LDA run on monoclinic Al6 Ni1 Ti1 (No. 12), P = 10 GPa finished: cell volume per atom = 13.2 A^3/atom
PBEsol run on cubic Hf1 O6 Pt1 Sr2 (No. 225), P = 10 GPa (remark: doubtful: two programs disagree under PBEsol) finished: n(193 nm) = 2.905, optical extinction coefficient at a wavelength of 193 nm = 1.174
r2SCAN+rVV10 run on rhombohedral Br2 Pb2 Se1 (No. 166), ε_[11̄00] = -2.4%, uniaxial finished: calculated minimum vertical band gap = 1.718 eV
r2SCAN+D3(BJ) run on rhombohedral sulphur (No. 148) finished: cell volume per atom = 23.1 A^3/atom [measured: volume = 23.56 Å³/atom (183 K, diffraction)]
HSE06 run on hexagonal Al3 B1 Co6 Y2 (No. 187) finished: DOS within ~0.4 eV of E_F = 0.305 states/eV per atom, spin polarization near the Fermi level = 46.02 %, largest local magnetic moment (spin contribution) = 1.796 Bohr magnetons
PET-MAD-S 1.6 (machine-learned potential) run on rhombohedral argentous oxide (Ag₂O) (No. 166), +2.4% (0001) biaxial strain finished: cell volume per atom = 14.5 A^3/atom [measured: unstrained Ag2O (Pn-3m): volume = 17.98 Å³/atom (diffraction)]
evGW0@r2SCAN run on monoclinic C₂H₅N₃S₃ (No. 9) finished: calculated electronic band gap = 3.79 eV
MACE-MPA-0+D3(BJ) (machine-learned potential) run on orthorhombic Bi1 O6 Sr2 Ta1 (No. 38) (remark: doubtful: it relaxed to a cell whose proportions differ from the given one's by over 8%) finished: E_form = -2.61 eV per atom
TM run on Ti6MnSb2 (P-62m) finished: DOS within ~0.2 eV of E_F = 1.106 states/eV per atom
PBEsol run on rhombohedral Pb7 S1 Se4 Te2 (No. 166), +1.6% uniaxial deformation along [112̄0], cell otherwise fixed finished: calculated minimum vertical band gap = 0.363 eV
SCAN run on tetragonal Al1 Ga1 In1 P3 (No. 107) finished: calculated electronic band gap = 0.00 eV
PET-OMat-S (machine-learned potential) run on rhombohedral Al4 Ni1 Rh2 (No. 166) finished: wavenumber of the lowest-lying optical phonon at the Brillouin zone centre (negative if imaginary) = 97.72 cm-1
LDA run on orthorhombic Ag7 Cd1 (No. 69) finished: E_form = -0.04 eV per atom
HSE06 run on cubic Ga6 O12 S1 Sr4 (No. 217) finished: calculated minimum vertical band gap = 3.838 eV
PBEsol run on tetragonal Co2 Mn1 Pd9 (No. 123), with the lattice vectors of MnCo₂Ni₉ finished: bulk elastic modulus = 665 GPa
r²SCAN run on tetragonal Pd1 Pt5 Ta4 (No. 123), ε_[100] = +4.5%, uniaxial finished: c-axis length = 19.85 Å, D_calc = 18.46 g/cm³, mean distance to the closest neighbouring atom = 2.778 Å, smallest first-neighbour distance of palladium = 2.787 Å, largest Pd–ligand distance in the first coordination shell = 2.936 Å, mean lateral strain ε_lat = -1.330 %